DFT results

## HgN6 (space group P21/c), under biaxial strain of +1.5% in the (100) plane, other dimensions fixed
HSE06+D3(BJ) results
calculated electronic band gap: 3.67 eV

## FePd6Pt2 (space group C2/m)
HSE06 results
N(E) within ~0.2 eV of EF: 0.490 states/eV per atom
spin polarization near the Fermi level: -52.05 %
largest local magnetic moment (spin contribution): 3.847 Bohr magnetons

## CuF6Rh (space group P-3)
PBEsol results
remark: doubtful
ΔEf: -1.41 eV per atom

## NbPd2 (space group Immm), at 12 GPa
HSE06 results
atomic volume: 14.7 A^3/atom

## BeSe2Te3Zn4 (space group R3m)
HSE06 results
calculated electronic band gap: 1.73 eV

## Sc2In2GaN5 (space group R-3m)
PET-OMat-S (machine-learned potential) results
ΔEf: -0.65 eV per atom

## GeH6Zn (space group R-3)
rMS-RPBEl results
calculated electronic band gap: 0.00 eV

## Ni2Se3 (space group R-3), under biaxial strain of -1.5% in the (0001) plane, other dimensions fixed
LAK results
N(E) within ~0.2 eV of EF: 0.578 states/eV per atom

## MgScIr4 (space group F-43m)
HSE12s results
calculated electronic band gap: 0.00 eV

## AgIr3Pt2 (space group Cm)
SevenNet-0 (machine-learned potential) results
minimum optical phonon frequency ω_min at the Γ point (imaginary modes negative): 52.89 cm-1

## AuCuFe2O4 (space group P-6m2), +1.2% (0001) biaxial strain
LDA results
magnetization M: 0.95 Bohr magnetons per atom

## CdClI (space group P21/m)
r2SCAN+rVV10 results
GH: 7.90 GPa
Hill Young's modulus EH: 20.61 GPa
polycrystalline Poisson's ratio ν (Hill average): 0.305

## Al2Ta (space group P6422)
rev-vdW-DF2 results
N(E) within ~0.2 eV of EF: 0.685 states/eV per atom

## cadmium(II) selenide (space group P63/mmc), initially NiAs-type
rev-vdW-DF2 results
elastic constant C33: 109.9 GPa
elastic constant C44: 6.26 GPa
polycrystalline Poisson's ratio ν (Hill average): 0.412
aggregate compressional wave velocity VP: 3.455 km/s
transverse elastic wave velocity in the polycrystal: 1.334 km/s
θD from the mean sound velocity: 157.4 K
measured: CdSe (P63mc): Poisson's ratio = 0.38 (polycrystal, 295 K, from pulse-echo speeds of sound), longitudinal speed of sound = 3.86 km/s (300 K), transverse speed of sound = 1.54 km/s (single crystal, 300 K, piezoelectrically active shear mode), Debye temperature = 181 K

## Sn7Si4C3 (space group R3m)
PET-OMat-S (machine-learned potential) results
atomic volume: 22.3 A^3/atom

## Fe3Ni4Pt (space group Pmmm), +1% [100] uniaxial strain
PET-OMat-S (machine-learned potential) results
atomic volume: 11.9 A^3/atom

## LiO3Ru (space group R-3)
vdW-DF3-opt2 results
atomic volume: 10.6 A^3/atom

## Ge2Ni2PtTi (space group P4mm)
PBEsol results
minimum optical phonon frequency ω_min at the Γ point (imaginary modes negative): 60.38 cm-1

## Co3Ge3NiSiTi2 (space group P1), -2% [100] uniaxial strain
MACE-MPA-0 (machine-learned potential) results
atomic volume: 13.7 A^3/atom

## As2Ga4NSb (space group R3m), at the lattice parameters of In4NAs2Sb
HSE06 results
N(E) within ~0.2 eV of EF: 0.123 states/eV per atom

## CaInSn (space group P63/mmc)
SevenNet-0 (machine-learned potential) results
ΔEf: -0.44 eV per atom

## S5SnTeV2 (space group P3m1), +1% (0001) biaxial strain
HSE06+D3(BJ) results
calculated electronic band gap: 0.00 eV

## AuBi2Ni9 (space group P4/mmm)
SevenNet-l3i5 (machine-learned potential) results
remark: without LO-TO splitting
highest phonon wavenumber at q = 0 (without LO–TO splitting): 223 cm-1

## NV2Zr (space group P4/nmm)
PBEsol results
ΔEf: -0.95 eV per atom